Formula & Symmetry & Case & Functional & Remark & Result & measured \\
\hline
Ge2Sn & P-3m1, trigonal & (11-20) slab, H-passivated thin film, t = 8.4 Å & DFT (r2SCAN) & - & ionisation energy 4.64 eV & - \\
MgGeSi2N4 & I-4, tetragonal & - & r²SCAN+SOC & - & average volume per atom 11.4 Å^3/atom & - \\
Hf2ZrSnO8 & Pmmm, orthorhombic & La_Hf (site 1 of 2), 1/4 substitution & DFT (r2SCAN) & - & cell parameter a 3.315 Å; unit cell dimension b 6.882 Å; lattice parameter c 6.876 Å; average distance from the dopant site to its 6 nearest neighbors 2.310 Å; relative change in volume per atom 4.810 % & - \\
r-BN & R3m, rhombohedral & 2D sheet, 2 layers thick & DFT-PBEsol & doubtful & me* 0.50 m_e & - \\
Al3PSb2 & Imm2, orthorhombic & (100) slab, t_film = 10.5 Å & PBEsol+D3 & doubtful: it includes the strain energy of another functional's geometry & surface energy 0.81 J m⁻² & - \\
MgCoO2 & Pmn2_1, orthorhombic & (100) slab, t_film = 6.6 Å & DFT (r2SCAN) & not the ground state & electron affinity 3.22 eV & - \\
TiO2 & Pnma & (001) surface, 9.1 Å film & hybrid DFT (HSE06) & - & ionisation energy 7.58 eV & TiO2 (P42/mnm): ionisation energy 7.36 eV (single crystal, (001) face, photoelectron spectroscopy) \\
rock-salt SiC & Fm-3m, cubic & B_C, 1/27 substitution & PET-OMat-S (machine-learned potential) & - & energy of substitution 1.08 eV & - \\
K2PtF6 & P-3, trigonal & - & PBE0@PBE & - & calculated width of the largest electronic gap close to EF 5.604 eV; calculated electronic gap between occupied and empty levels 5.604 eV & - \\
hexagonal diamond Si & P6_3/mmc, hexagonal & (11-20) slab, H-passivated thin film, t = 9.6 Å & HSE06@PBE & - & ionisation energy 5.12 eV & - \\
cubic BaTiO3 & Pm-3m & - & DFT-PBE & doubtful & orientationally averaged effective hole mass (harmonic average) 1.200 m_e & - \\
MgRuSn4 & I4/mcm & - & DFT (r2SCAN) & doubtful & electronic density of states near the Fermi level (within about 0.4 eV) 0.176 states/eV per atom & - \\
CdZn2S3 & I-4m2 & (100) surface, 5.9 Å film & HSE06@PBE & - & ionisation energy 6.62 eV & - \\
ZrSi2 & - & (110)-oriented film, thickness ~7 Å, Hf replacing the outermost Zr atoms & DFT-PBEsol & - & calculated electronic band gap 0.00 eV & - \\
HfNF & P-1, triclinic & (001) slab, t_film = 15.9 Å & DFT-PBE & - & average nearest-neighbor distance 2.096 Å; vertical distance between the film's topmost and bottommost nuclei 14.89 Å; separation of the closest pair of atoms 1.964 Å & - \\
Ge2PBr & - & Li_Ge (3-fold site) in a sheet, with 12.5% lithium & DFT-PBEsol & doubtful & net spin magnetization integrated over the cell 0.250 μ_B; max. atomic spin moment ms 0.035 μ_B & - \\